DFT results

Mn3O2F4 (P21/c) by HSE06 hybrid DFT => calculated smallest direct gap 0.70 eV
MgHF3 (P21/m) by r2SCAN+rVV10 => calculated smallest direct gap 8.08 eV
bismuth manganite (BiMnO3) (C2/c) by HSE06 hybrid DFT => calculated smallest direct gap 1.71 eV [measured: band gap 0.9 eV (monoclinic distorted perovskite, powder, soft X-ray emission and absorption)]
CsRb2HTe (P4/mmm) by r2SCAN+rVV10 => calculated smallest direct gap 2.92 eV, calculated band gap with SOC 2.47 eV